Relaxed structures from a DFT study of Cr on Zr's site in HfZrO4 (Cmmm)

They can include metastable forms and reference structures, such as a clean host or a free molecule. Learned potentials proposed many of the starting structures, and made any amorphous part.

A periodic cell (CrHf12O48Zr11, charge -2, net moment 4 μB), relaxed in HSE06 with forces of up to 0.20 eV/Å left:
72
Lattice="6.855 -6.8707 0 -6.855 -6.8707 0 0 0 -9.7154" pbc="T T T"
Hf -3.426 -10.289 -9.69
Hf -6.809 -6.872 -9.714
Hf -0.046 -6.872 -9.711
Hf -3.426 -3.455 -9.69
O -0.005 -12.405 -8.101
Zr 0.002 -10.308 -8.099
O -3.426 -9.086 -8.099
O 3.429 -8.947 -8.1
O 0.008 -8.21 -8.098
Cr -3.426 -6.872 -8.1
Zr 3.429 -6.872 -8.099
O 0.008 -5.535 -8.098
O 3.429 -4.796 -8.099
O -3.426 -4.659 -8.1
Zr 0.002 -3.436 -8.1
O -0.005 -1.339 -8.101
Hf -3.426 -10.289 -6.508
O -1.325 -10.314 -6.477
O 1.328 -10.301 -6.476
Hf -6.806 -6.872 -6.488
O -4.782 -6.872 -6.451
Hf -0.043 -6.872 -6.484
O 2.092 -6.872 -6.476
O 4.767 -6.872 -6.476
Hf -3.426 -3.455 -6.509
O -1.325 -3.43 -6.477
O 1.328 -3.443 -6.477
O -2.064 -6.872 -6.442
O -0.004 -12.408 -4.859
Zr 0.001 -10.308 -4.866
O -3.426 -8.989 -4.86
O 0.01 -8.209 -4.857
Zr -3.424 -6.872 -4.918
Zr 3.43 -6.872 -4.872
O 0.01 -5.535 -4.857
O -3.426 -4.754 -4.861
Zr 0.002 -3.436 -4.866
O -0.004 -1.336 -4.859
O 3.43 -8.971 -4.846
O 3.43 -4.774 -4.846
O -1.328 -10.304 -3.242
O 1.331 -10.31 -3.242
Hf 3.429 -10.298 -3.242
Hf -6.832 -6.872 -3.241
O -4.771 -6.872 -3.243
O -2.08 -6.872 -3.241
Hf -0.02 -6.872 -3.245
O 2.09 -6.872 -3.242
O 4.769 -6.872 -3.242
O -1.328 -3.44 -3.242
O 1.331 -3.434 -3.242
Hf 3.429 -3.446 -3.243
O -0.007 -12.407 -1.627
Zr 0.001 -10.307 -1.619
O -3.425 -8.991 -1.624
O 3.428 -8.971 -1.638
O 0.007 -8.206 -1.625
Zr -3.428 -6.872 -1.565
Zr 3.428 -6.872 -1.612
O 0.007 -5.538 -1.626
O -3.425 -4.754 -1.623
O 3.428 -4.773 -1.638
Zr 0.002 -3.437 -1.618
O -0.007 -1.337 -1.627
O -1.325 -10.313 -0.007
O 1.327 -10.3 -0.008
O -4.788 -6.872 -0.042
O -2.069 -6.872 -0.033
O 2.091 -6.872 -0.008
O 4.766 -6.872 -0.009
O -1.325 -3.431 -0.007
O 1.328 -3.444 -0.007

A periodic cell (CrHf12O48Zr11, charge +2), relaxed in DD-RSH-CAM with forces of up to 0.33 eV/Å left:
72
Lattice="6.855 -6.8707 0 -6.855 -6.8707 0 0 0 -9.7154" pbc="T T T"
O -1.353 -10.275 -9.705
Hf -0.043 -6.857 -9.695
O 2.077 -6.871 -9.704
Hf -3.418 -3.482 -9.706
O 1.36 -3.405 -9.698
O -4.731 -6.841 -9.559
O -2.139 -6.847 -9.64
O -0.023 -12.406 -8.122
Zr 0.01 -10.302 -8.101
O 3.429 -9.002 -8.1
O -3.425 -8.771 -8.098
O 0.004 -8.187 -8.077
Zr 3.429 -6.91 -8.098
Cr -3.421 -6.786 -8.105
O 0.026 -5.534 -8.078
O -3.423 -4.814 -8.101
O 3.429 -4.738 -8.101
Zr -0.007 -3.43 -8.098
O 0 -1.314 -8.122
O -4.716 -6.842 -6.555
O -2.119 -6.841 -6.642
O -1.357 -10.276 -6.501
O 1.325 -10.31 -6.475
Hf -6.808 -6.856 -6.502
Hf 0.166 -6.861 -6.484
O 2.155 -6.867 -6.463
O 4.78 -6.87 -6.495
Hf -3.434 -3.483 -6.494
O -1.328 -3.434 -6.482
O 1.356 -3.405 -6.495
Hf 3.427 -3.563 -6.401
O 0.021 -12.414 -4.857
Zr -0.008 -10.3 -4.862
O -3.413 -8.977 -4.89
O 3.443 -9.015 -4.858
O -0.022 -8.182 -4.892
O -0.013 -5.538 -4.891
O -3.403 -4.815 -4.878
Zr -0.009 -3.412 -4.863
O 0.038 -1.304 -4.861
Zr -3.619 -6.889 -4.838
Zr 3.528 -6.946 -4.846
O 3.445 -4.783 -4.833
O -2.107 -6.886 -3.283
Hf 0.008 -6.858 -3.264
O 2.096 -6.898 -3.276
Hf -0.004 -13.729 -3.219
Hf -3.427 -10.273 -3.242
O -1.334 -10.296 -3.235
O 1.326 -10.305 -3.249
O -4.744 -6.886 -3.201
O 4.762 -6.899 -3.208
Hf -3.427 -3.469 -3.243
O -1.324 -3.434 -3.235
O 1.336 -3.427 -3.249
O 0.015 -12.409 -1.593
Zr 0.012 -10.284 -1.621
O -3.439 -8.975 -1.594
O 3.415 -9.014 -1.627
O -0.036 -8.175 -1.621
Zr -3.234 -6.888 -1.648
Zr 3.331 -6.946 -1.64
O -0.021 -5.544 -1.625
O -3.447 -4.815 -1.606
O 3.413 -4.783 -1.65
Zr 0.011 -3.429 -1.622
O 0.024 -1.312 -1.592
Hf 3.431 -3.562 -0.085
O 1.331 -10.305 -0.001
O 4.702 -6.868 -0.02
Hf 6.694 -6.861 -0.001
O -1.321 -3.437 -0.009

A periodic cell (CrHf12O48Zr11, charge +1, net moment 1 μB), relaxed in DD-RSH-CAM with forces of up to 0.14 eV/Å left:
72
Lattice="6.855 -6.8707 0 -6.855 -6.8707 0 0 0 -9.7154" pbc="T T T"
O -1.353 -10.279 -9.701
Hf -6.817 -6.86 -9.706
Hf -0.026 -6.866 -9.697
O 1.353 -3.409 -9.704
O -4.703 -6.823 -9.595
O -2.174 -6.852 -9.545
O -0.024 -12.402 -8.099
Zr 0.009 -10.302 -8.099
O 3.429 -9.034 -8.1
O -3.428 -8.807 -8.102
O 0.015 -8.198 -8.096
Zr 3.43 -6.902 -8.099
Cr -3.426 -6.656 -8.106
O 0.028 -5.532 -8.1
O -3.427 -4.883 -8.101
O 3.429 -4.736 -8.099
Zr -0.006 -3.431 -8.099
O -0.012 -1.328 -8.103
O -4.679 -6.85 -6.649
O -2.146 -6.823 -6.603
O -1.35 -10.279 -6.495
O 1.335 -10.321 -6.481
Hf -6.823 -6.866 -6.502
Hf -0.036 -6.86 -6.492
O 2.1 -6.876 -6.482
O 4.764 -6.879 -6.482
Hf -3.423 -3.449 -6.454
O -1.327 -3.448 -6.478
O 1.356 -3.408 -6.498
Hf 3.431 -3.537 -6.412
O 0.034 -12.412 -4.875
Zr 0 -10.298 -4.86
O -3.428 -8.99 -4.88
O 3.43 -9.015 -4.872
O -0.038 -8.191 -4.872
Zr -3.409 -6.893 -4.92
Zr 3.426 -6.914 -4.859
O -0.017 -5.538 -4.863
O -3.432 -4.789 -4.86
Zr 0.01 -3.429 -4.859
O 0.05 -1.32 -4.879
O 3.43 -4.777 -4.843
Hf -3.426 -10.271 -3.243
O -1.333 -10.313 -3.245
O 1.327 -10.291 -3.24
Hf -6.829 -6.865 -3.246
O -4.736 -6.882 -3.24
O -2.116 -6.882 -3.242
Hf -0.023 -6.865 -3.238
O 2.096 -6.901 -3.24
O 4.762 -6.901 -3.243
Hf -3.426 -3.483 -3.243
O -1.324 -3.42 -3.244
O 1.337 -3.442 -3.239
O 0.02 -12.409 -1.619
Zr -0.007 -10.299 -1.625
O -3.424 -8.991 -1.605
O 3.428 -9.015 -1.613
O -0.048 -8.191 -1.604
Zr -3.443 -6.892 -1.573
Zr 3.432 -6.912 -1.626
O -0.031 -5.542 -1.607
O -3.419 -4.788 -1.624
O 3.429 -4.776 -1.642
Zr 0.002 -3.427 -1.624
O 0.042 -1.32 -1.611
Hf 3.427 -3.537 -0.07
O 1.33 -10.318 -0.006
O 2.094 -6.878 -0.002
O 4.759 -6.876 -0.003
Hf -3.429 -3.448 -0.03
O -1.331 -3.45 -0.003

A periodic cell (CrHf12O48Zr11, net moment 2 μB), relaxed in DD-RSH-CAM with forces of up to 0.20 eV/Å left:
72
Lattice="6.855 -6.8707 0 -6.855 -6.8707 0 0 0 -9.7154" pbc="T T T"
Hf -6.824 -6.872 -9.709
Hf -0.045 -6.871 -9.704
Hf -3.433 -3.501 -9.714
O -4.713 -6.876 -9.623
O -2.171 -6.872 -9.586
O -0.024 -12.409 -8.111
Zr -0.004 -10.306 -8.107
O 3.423 -9.03 -8.107
O -3.431 -8.814 -8.107
O 0.015 -8.204 -8.105
Cr -3.435 -6.893 -8.102
Zr 3.421 -6.877 -8.107
O 0.014 -5.538 -8.105
O -3.431 -4.907 -8.107
O 3.423 -4.71 -8.107
Zr -0.004 -3.436 -8.107
O -0.025 -1.333 -8.11
O -4.692 -6.872 -6.634
O -2.152 -6.876 -6.588
Hf -3.43 -10.258 -6.491
O -1.336 -10.283 -6.489
O 1.327 -10.327 -6.491
Hf -6.823 -6.871 -6.511
Hf -0.045 -6.872 -6.505
O 2.09 -6.871 -6.494
O 4.763 -6.871 -6.495
Hf -3.43 -3.501 -6.498
O -1.334 -3.458 -6.487
O 1.329 -3.413 -6.492
O 0.033 -12.419 -4.884
Zr 0.001 -10.306 -4.872
O -3.44 -8.966 -4.859
O 3.423 -8.998 -4.889
O -0.029 -8.195 -4.876
Zr -3.422 -6.873 -4.903
Zr 3.422 -6.878 -4.881
O -0.03 -5.547 -4.877
O -3.439 -4.781 -4.859
O 3.423 -4.744 -4.892
Zr 0 -3.435 -4.871
O 0.033 -1.322 -4.883
O -1.332 -10.326 -3.253
Hf -6.841 -6.87 -3.253
O -2.11 -6.873 -3.258
O 4.753 -6.871 -3.251
O -1.332 -3.417 -3.253
O 1.323 -10.288 -3.246
Hf 3.423 -10.297 -3.249
O -4.754 -6.873 -3.242
Hf -0.022 -6.87 -3.248
O 2.093 -6.871 -3.249
O 1.324 -3.456 -3.246
Hf 3.424 -3.446 -3.249
O 0.02 -12.418 -1.623
Zr -0.009 -10.307 -1.628
O -3.425 -8.967 -1.639
O 3.423 -8.999 -1.61
O -0.041 -8.193 -1.618
Zr -3.444 -6.873 -1.585
Zr 3.425 -6.878 -1.62
O -0.041 -5.549 -1.617
O -3.426 -4.78 -1.639
O 3.423 -4.744 -1.606
Zr -0.009 -3.434 -1.628
O 0.019 -1.324 -1.624
Hf -3.433 -10.257 -0.006
O -1.337 -10.284 -0.007
O 1.325 -10.328 -0.012
O 2.083 -6.871 -0.005
O 4.757 -6.871 -0.005
O -1.335 -3.456 -0.009
O 1.327 -3.413 -0.011

A periodic cell (CrHf12O48Zr11, charge -1, net moment 3 μB), relaxed in DD-RSH-CAM with forces of up to 0.15 eV/Å left:
72
Lattice="6.855 -6.8707 0 -6.855 -6.8707 0 0 0 -9.7154" pbc="T T T"
Hf -3.432 -10.249 -9.705
Hf -6.806 -6.872 -9.714
O -4.739 -6.875 -9.681
O -2.126 -6.875 -9.677
Hf -0.061 -6.872 -9.713
Hf -3.432 -3.497 -9.704
O -0.018 -12.409 -8.108
Zr -0.005 -10.307 -8.107
O 3.423 -9.005 -8.107
O -3.432 -8.929 -8.107
O 0.011 -8.206 -8.107
Cr -3.433 -6.879 -8.106
Zr 3.423 -6.873 -8.107
O 0.009 -5.538 -8.107
O -3.432 -4.808 -8.107
O 3.423 -4.736 -8.107
Zr -0.004 -3.436 -8.107
O -0.02 -1.335 -8.108
O -1.33 -10.296 -6.486
O 1.321 -10.317 -6.486
Hf -3.432 -10.248 -6.508
Hf -6.803 -6.873 -6.502
O -4.737 -6.875 -6.54
O -2.125 -6.875 -6.533
Hf -0.06 -6.872 -6.5
O 2.086 -6.872 -6.492
O 4.761 -6.872 -6.492
Hf -3.432 -3.496 -6.509
O -1.33 -3.447 -6.485
O 1.321 -3.426 -6.486
O 0.012 -12.415 -4.872
Zr -0.003 -10.307 -4.872
O -3.434 -8.978 -4.856
O 3.423 -8.987 -4.878
O -0.017 -8.2 -4.871
Zr -3.431 -6.873 -4.916
Zr 3.424 -6.873 -4.885
O -0.019 -5.543 -4.872
O -3.434 -4.767 -4.858
O 3.423 -4.755 -4.881
Zr -0.003 -3.436 -4.872
O 0.01 -1.329 -4.871
O -1.331 -10.321 -3.25
O -2.097 -6.872 -3.253
O -1.331 -3.424 -3.25
O 1.322 -10.295 -3.249
Hf 3.423 -10.289 -3.249
Hf -6.84 -6.871 -3.25
O -4.768 -6.872 -3.247
Hf -0.024 -6.871 -3.25
O 2.093 -6.87 -3.249
O 4.753 -6.87 -3.25
O 1.322 -3.451 -3.249
Hf 3.423 -3.455 -3.25
O 0.009 -12.414 -1.627
Zr -0.005 -10.307 -1.627
O -3.43 -8.978 -1.642
O 3.423 -8.988 -1.621
O -0.019 -8.2 -1.628
Zr -3.434 -6.873 -1.58
Zr 3.422 -6.873 -1.615
O -0.021 -5.544 -1.627
O -3.43 -4.766 -1.641
O 3.423 -4.755 -1.618
Zr -0.006 -3.436 -1.627
O 0.008 -1.329 -1.628
O -1.33 -10.297 -0.013
O 1.321 -10.318 -0.014
O 2.085 -6.872 -0.006
O 4.759 -6.872 -0.007
O -1.33 -3.447 -0.013
O 1.321 -3.426 -0.013

A periodic cell (CrHf12O48Zr11, charge -2, net moment 4 μB), relaxed in DD-RSH-CAM:
72
Lattice="6.855 -6.8707 0 -6.855 -6.8707 0 0 0 -9.7154" pbc="T T T"
Hf -3.426 -10.291 -9.695
Hf -3.426 -3.453 -9.695
O -0.003 -12.41 -8.1
Zr 0.002 -10.307 -8.1
O -3.426 -9.102 -8.1
O 3.429 -8.946 -8.1
O 0.007 -8.205 -8.099
Cr -3.426 -6.872 -8.1
Zr 3.429 -6.872 -8.1
O 0.006 -5.539 -8.099
O 3.429 -4.798 -8.1
O -3.426 -4.642 -8.1
Zr 0.002 -3.437 -8.1
O -0.003 -1.335 -8.1
Hf -3.426 -10.291 -6.505
O -1.319 -10.316 -6.476
O 1.322 -10.298 -6.476
Hf -6.805 -6.872 -6.483
Hf -0.044 -6.872 -6.481
O 2.099 -6.872 -6.473
O 4.761 -6.872 -6.474
Hf -3.426 -3.453 -6.504
O -1.319 -3.428 -6.476
O 1.322 -3.446 -6.476
O -4.785 -6.872 -6.437
O -2.06 -6.872 -6.427
O -0.007 -12.409 -4.857
Zr 0.002 -10.307 -4.862
O -3.426 -8.994 -4.861
O 0.014 -8.206 -4.855
Zr -3.424 -6.872 -4.92
Zr 3.43 -6.872 -4.865
O 0.013 -5.538 -4.855
O -3.426 -4.75 -4.861
Zr 0.002 -3.437 -4.862
O -0.007 -1.335 -4.857
O 3.43 -8.971 -4.844
O 3.43 -4.773 -4.844
O -1.325 -10.302 -3.242
O 1.328 -10.313 -3.242
Hf 3.429 -10.301 -3.242
Hf -6.831 -6.872 -3.243
O -4.765 -6.872 -3.243
O -2.087 -6.872 -3.241
Hf -0.021 -6.872 -3.241
O 2.091 -6.872 -3.242
O 4.767 -6.872 -3.242
O -1.325 -3.442 -3.242
O 1.328 -3.431 -3.242
Hf 3.429 -3.443 -3.242
O -0.01 -12.408 -1.629
Zr 0.001 -10.307 -1.622
O -3.425 -8.994 -1.623
O 3.428 -8.971 -1.64
O 0.01 -8.206 -1.627
Zr -3.427 -6.872 -1.563
Zr 3.428 -6.872 -1.619
O 0.01 -5.538 -1.627
O 3.428 -4.773 -1.64
O -3.425 -4.75 -1.623
Zr 0.001 -3.437 -1.622
O -0.01 -1.336 -1.629
O -4.792 -6.872 -0.057
O -1.319 -10.317 -0.008
O 1.322 -10.298 -0.008
Hf -6.808 -6.872 -0.003
O -2.067 -6.872 -0.047
Hf -0.047 -6.872 -0.001
O 2.097 -6.872 -0.01
O 4.759 -6.872 -0.011
O -1.319 -3.427 -0.008
O 1.322 -3.446 -0.008

A periodic cell (CrHf12O48Zr11, charge +2), relaxed in HSE06 with forces of up to 0.17 eV/Å left:
72
Lattice="6.855 -6.8707 0 -6.855 -6.8707 0 0 0 -9.7154" pbc="T T T"
O -1.348 -10.271 -9.71
Hf -0.044 -6.857 -9.697
O 2.073 -6.872 -9.705
Hf 6.719 -6.862 -9.712
Hf -3.418 -3.489 -9.714
O 1.359 -3.405 -9.699
O -2.145 -6.847 -9.619
O -4.709 -6.872 -9.517
O -0.022 -12.402 -8.119
Zr 0.009 -10.298 -8.101
O 3.429 -9.019 -8.1
O -3.426 -8.728 -8.1
O 0.01 -8.188 -8.081
Zr 3.43 -6.906 -8.101
Cr -3.426 -6.834 -8.101
O 0.025 -5.532 -8.08
O -3.426 -4.892 -8.1
O 3.429 -4.729 -8.099
Zr -0.006 -3.427 -8.099
O -0.007 -1.317 -8.118
O -2.142 -6.871 -6.683
O -4.708 -6.847 -6.58
O -1.356 -10.276 -6.5
O 1.332 -10.316 -6.474
Hf -6.808 -6.857 -6.504
Hf 0.14 -6.862 -6.486
O 2.143 -6.868 -6.466
O 4.783 -6.873 -6.495
Hf -3.434 -3.489 -6.485
O -1.337 -3.436 -6.484
O 1.351 -3.401 -6.489
Hf 3.423 -3.511 -6.424
O 0.032 -12.413 -4.86
Zr -0.012 -10.299 -4.862
O -3.407 -8.966 -4.879
O 3.439 -9.013 -4.868
O -0.035 -8.184 -4.892
O -0.031 -5.537 -4.892
O -3.394 -4.816 -4.873
O 3.44 -4.772 -4.855
Zr -0.013 -3.412 -4.862
O 0.047 -1.306 -4.863
Zr -3.601 -6.891 -4.846
Zr 3.516 -6.928 -4.848
O 1.334 -10.294 -3.252
O -2.107 -6.884 -3.285
Hf 0.001 -6.858 -3.262
O 2.091 -6.889 -3.274
O 1.34 -3.439 -3.251
Hf 0.002 -13.729 -3.221
Hf -3.426 -10.291 -3.243
O -1.337 -10.31 -3.232
O -4.744 -6.883 -3.199
O 4.767 -6.889 -3.209
Hf -3.426 -3.464 -3.242
O -1.331 -3.423 -3.232
O 0.034 -12.408 -1.591
Zr 0.016 -10.284 -1.621
O -3.445 -8.967 -1.605
O 3.419 -9.013 -1.616
O -0.045 -8.177 -1.621
Zr -3.251 -6.891 -1.639
Zr 3.342 -6.928 -1.635
O -0.029 -5.541 -1.624
O -3.458 -4.816 -1.611
O 3.418 -4.772 -1.629
Zr 0.015 -3.428 -1.621
O 0.039 -1.313 -1.592
Hf 3.435 -3.512 -0.059
O 1.341 -10.307 0.001
O 4.716 -6.869 -0.019
O -1.329 -3.445 -0.01

A periodic cell (CrHf12O48Zr11, charge +1, net moment 1 μB), relaxed in HSE06 with forces of up to 0.19 eV/Å left:
72
Lattice="6.855 -6.8707 0 -6.855 -6.8707 0 0 0 -9.7154" pbc="T T T"
O -1.353 -10.278 -9.699
Hf -6.817 -6.858 -9.709
Hf -0.019 -6.871 -9.694
O 1.352 -3.406 -9.704
O -4.722 -6.816 -9.616
O -2.173 -6.884 -9.534
O -0.026 -12.401 -8.098
Zr 0.013 -10.303 -8.099
O 3.429 -9.027 -8.1
O -3.427 -8.82 -8.1
O 0.022 -8.201 -8.092
Zr 3.43 -6.899 -8.099
Cr -3.425 -6.686 -8.104
O 0.029 -5.53 -8.102
O -3.427 -4.887 -8.1
O 3.429 -4.742 -8.099
Zr -0.009 -3.432 -8.1
O -0.018 -1.331 -8.107
O -4.681 -6.884 -6.663
O -2.128 -6.818 -6.584
O -1.349 -10.276 -6.495
O 1.345 -10.325 -6.483
Hf -6.829 -6.871 -6.505
Hf -0.034 -6.858 -6.489
O 2.096 -6.872 -6.481
O 4.769 -6.877 -6.48
Hf -3.42 -3.442 -6.455
O -1.333 -3.449 -6.476
O 1.356 -3.408 -6.5
Hf 3.432 -3.522 -6.419
O 0.04 -12.412 -4.882
Zr 0.007 -10.298 -4.861
O -3.429 -8.983 -4.875
O 3.431 -9.008 -4.866
O -0.035 -8.193 -4.869
Zr -3.395 -6.889 -4.917
Zr 3.423 -6.907 -4.858
O -0.01 -5.535 -4.859
O -3.441 -4.788 -4.865
Zr 0.01 -3.43 -4.859
O 0.052 -1.324 -4.881
O 3.43 -4.775 -4.844
Hf -3.426 -10.271 -3.243
O -1.336 -10.315 -3.248
O 1.333 -10.289 -3.238
Hf -6.83 -6.866 -3.25
O -4.741 -6.882 -3.243
O -2.111 -6.882 -3.241
Hf -0.023 -6.865 -3.234
O 2.09 -6.895 -3.237
O 4.768 -6.895 -3.246
Hf -3.426 -3.483 -3.242
O -1.33 -3.418 -3.246
O 1.339 -3.444 -3.235
O 0.014 -12.406 -1.625
Zr -0.007 -10.3 -1.625
O -3.422 -8.984 -1.609
O 3.427 -9.008 -1.618
O -0.05 -8.194 -1.602
Zr -3.458 -6.889 -1.575
Zr 3.435 -6.907 -1.626
O -0.038 -5.541 -1.601
O -3.411 -4.788 -1.619
O 3.428 -4.775 -1.639
Zr -0.004 -3.427 -1.623
O 0.039 -1.322 -1.614
Hf 3.426 -3.522 -0.064
O 1.336 -10.319 -0.008
O 2.09 -6.877 -0.004
O 4.763 -6.872 -0.004
O -1.342 -3.454 0
Hf -3.433 -3.442 -0.029

A periodic cell (CrHf12O48Zr11, charge +2), relaxed in DD-RSH-CAM with forces of up to 0.22 eV/Å left:
72
Lattice="6.855 -6.8707 0 -6.855 -6.8707 0 0 0 -9.7154" pbc="T T T"
O -1.346 -10.295 -9.711
Hf 0.013 -6.858 -9.695
Hf 6.81 -6.858 -9.695
Hf -3.425 -3.495 -9.675
O 1.351 -3.42 -9.712
O -4.611 -6.902 -9.397
O -2.22 -6.902 -9.421
O -0.018 -12.405 -8.098
Zr 0.017 -10.295 -8.101
O 3.426 -8.95 -8.1
O -3.425 -8.807 -8.1
O 0.037 -8.186 -8.099
Cr -3.444 -7.17 -8.081
Zr 3.405 -6.899 -8.106
O 0.028 -5.532 -8.099
O -3.428 -4.713 -8.099
O 3.426 -4.72 -8.101
Zr -0.009 -3.425 -8.1
O -0.029 -1.313 -8.098
O -4.613 -6.904 -6.831
O -2.226 -6.901 -6.816
O -1.347 -10.296 -6.49
O 1.322 -10.281 -6.47
Hf 0.038 -6.857 -6.506
O 2.091 -6.851 -6.471
Hf 6.785 -6.857 -6.504
O 4.754 -6.849 -6.479
Hf -3.425 -3.493 -6.525
O -1.317 -3.408 -6.472
O 1.352 -3.421 -6.488
Hf 3.43 -3.551 -6.404
O 0.072 -12.417 -4.885
Zr 0.004 -10.288 -4.865
O -3.424 -8.954 -4.903
O -0.075 -8.167 -4.881
O -0.073 -5.545 -4.882
O -3.424 -4.816 -4.887
Zr -0.001 -3.418 -4.866
O 0.076 -1.295 -4.884
O 3.429 -8.989 -4.84
Zr -3.406 -6.867 -4.845
Zr 3.429 -6.941 -4.84
O 3.429 -4.766 -4.834
Hf -3.426 -10.259 -3.241
O -1.336 -10.309 -3.243
O 1.329 -10.285 -3.243
Hf -6.828 -6.854 -3.241
O -4.696 -6.879 -3.238
O -2.14 -6.879 -3.235
Hf -0.004 -6.854 -3.241
O 2.086 -6.876 -3.242
O 4.777 -6.876 -3.242
Hf -3.426 -3.443 -3.241
O -1.325 -3.412 -3.243
O 1.339 -3.437 -3.244
O 3.43 -4.765 -1.651
O 0.073 -12.416 -1.601
Zr 0.004 -10.289 -1.62
O -3.426 -8.958 -1.586
O 3.43 -8.989 -1.645
O -0.072 -8.169 -1.607
Zr -3.404 -6.866 -1.573
Zr 3.43 -6.941 -1.638
O -0.07 -5.544 -1.605
O -3.425 -4.812 -1.6
Zr 0 -3.418 -1.619
O 0.074 -1.296 -1.603
Hf 3.43 -3.548 -0.082
O 1.322 -10.283 -0.014
O 2.087 -6.851 -0.013
O 4.761 -6.851 -0.005
O -1.317 -3.41 -0.012

A periodic cell (CrHf12O48Zr11, charge +2), relaxed in DD-RSH-CAM with forces of up to 0.18 eV/Å left:
72
Lattice="6.855 -6.8707 0 -6.855 -6.8707 0 0 0 -9.7154" pbc="T T T"
O -1.354 -10.275 -9.705
Hf -6.815 -6.854 -9.705
Hf -0.036 -6.855 -9.709
O 1.357 -3.406 -9.705
O -4.727 -6.841 -9.629
O -2.124 -6.842 -9.627
Cr -3.423 -6.772 -8.167
O -0.029 -12.403 -8.081
Zr 0.011 -10.298 -8.105
O 3.428 -9.004 -8.115
O -3.428 -8.795 -8.105
O -0.001 -8.182 -8.08
Zr 3.43 -6.915 -8.144
O 0.032 -5.533 -8.081
O -3.424 -4.812 -8.084
O 3.428 -4.745 -8.108
Zr -0.009 -3.427 -8.105
O 0.005 -1.312 -8.08
O -4.715 -6.829 -6.629
O -2.141 -6.833 -6.634
O -1.36 -10.276 -6.501
O 1.327 -10.299 -6.478
Hf 0.147 -6.859 -6.487
O 2.137 -6.872 -6.477
O 4.721 -6.871 -6.477
Hf 6.71 -6.859 -6.488
Hf -3.425 -3.454 -6.503
O -1.324 -3.428 -6.479
O 1.362 -3.406 -6.5
Hf 3.429 -3.574 -6.417
O 0.023 -12.413 -4.88
Zr 0 -10.29 -4.864
O -3.426 -8.957 -4.916
O 3.429 -9.015 -4.862
O -0.039 -8.176 -4.884
O -0.021 -5.542 -4.882
O -3.426 -4.835 -4.909
Zr 0.002 -3.419 -4.864
O 0.04 -1.304 -4.882
Zr 3.429 -6.944 -4.82
O 3.428 -4.785 -4.838
Zr -3.426 -6.889 -4.674
O -1.337 -10.297 -3.253
O 1.328 -10.301 -3.253
O -1.325 -3.429 -3.253
O 1.34 -3.425 -3.253
Hf -0.005 -13.727 -3.23
Hf -3.426 -10.278 -3.243
O -4.746 -6.888 -3.201
O -2.105 -6.887 -3.205
Hf 0.009 -6.857 -3.231
O 2.097 -6.905 -3.244
O 4.761 -6.904 -3.242
Hf -3.425 -3.473 -3.235
O 3.429 -4.786 -1.662
O 0.008 -12.406 -1.618
Zr -0.001 -10.291 -1.627
O -3.426 -8.998 -1.612
O 3.43 -9.02 -1.63
O -0.022 -8.183 -1.616
Zr 3.432 -6.946 -1.621
O -0.003 -5.535 -1.621
O -3.426 -4.797 -1.632
Zr 0.003 -3.42 -1.626
O 0.027 -1.311 -1.613
Zr -3.423 -6.898 -1.481
Hf 3.429 -3.558 -0.093
O 1.324 -10.312 -0.009
O 2.101 -6.871 -0.007
O 4.757 -6.871 -0.007
Hf -3.426 -3.503 0
O -1.322 -3.441 -0.009

A periodic cell (CrHf12O48Zr11, charge +1, net moment 1 μB), relaxed in DD-RSH-CAM with forces of up to 0.38 eV/Å left:
72
Lattice="6.855 -6.8707 0 -6.855 -6.8707 0 0 0 -9.7154" pbc="T T T"
O -1.349 -10.281 -9.711
Hf -6.838 -6.858 -9.696
Hf -0.019 -6.857 -9.696
Hf -3.425 -3.515 -9.681
O 1.353 -3.41 -9.71
O -4.663 -6.873 -9.513
O -2.187 -6.873 -9.52
O -0.026 -12.398 -8.1
Zr 0.011 -10.297 -8.1
O 3.429 -8.987 -8.1
O -3.424 -8.727 -8.101
O 0.019 -8.191 -8.1
Cr -3.43 -7.084 -8.091
Zr 3.425 -6.909 -8.101
O 0.028 -5.528 -8.1
O -3.425 -4.785 -8.1
O 3.429 -4.701 -8.1
Zr -0.007 -3.427 -8.1
O -0.017 -1.321 -8.099
O -4.659 -6.874 -6.691
O -2.192 -6.873 -6.683
Hf 0.011 -13.728 -6.504
O -1.35 -10.281 -6.489
O 1.323 -10.303 -6.476
Hf -0.014 -6.857 -6.504
O 2.092 -6.859 -6.48
O 4.765 -6.858 -6.481
Hf -3.426 -3.515 -6.519
O -1.319 -3.432 -6.475
O 1.353 -3.41 -6.49
Hf 3.429 -3.537 -6.399
O 0.051 -12.41 -4.877
Zr 0.005 -10.29 -4.865
O -3.426 -8.974 -4.883
O 3.429 -9.001 -4.859
O -0.051 -8.178 -4.878
Zr -3.423 -6.868 -4.89
Zr 3.429 -6.943 -4.857
O -0.048 -5.539 -4.876
O -3.426 -4.796 -4.867
Zr -0.001 -3.42 -4.865
O 0.055 -1.307 -4.878
O 3.429 -4.765 -4.846
Hf -3.426 -10.266 -3.242
O -1.334 -10.311 -3.242
O 1.326 -10.282 -3.242
Hf -6.834 -6.858 -3.242
O -4.729 -6.881 -3.241
O -2.122 -6.881 -3.241
Hf -0.014 -6.858 -3.242
O 2.091 -6.885 -3.242
O 4.768 -6.885 -3.242
Hf -3.426 -3.441 -3.242
O -1.323 -3.411 -3.243
O 1.337 -3.44 -3.243
O 0.051 -12.41 -1.608
Zr 0.005 -10.291 -1.62
O -3.426 -8.974 -1.601
O 3.43 -9.001 -1.626
O -0.05 -8.178 -1.608
Zr -3.424 -6.868 -1.576
Zr 3.43 -6.942 -1.625
O -0.047 -5.539 -1.609
O -3.426 -4.796 -1.617
O 3.429 -4.765 -1.639
Zr -0.001 -3.42 -1.62
O 0.053 -1.307 -1.607
Hf 3.429 -3.536 -0.085
O 1.323 -10.303 -0.009
O 2.093 -6.859 -0.004
O 4.765 -6.859 -0.003
O -1.319 -3.432 -0.009
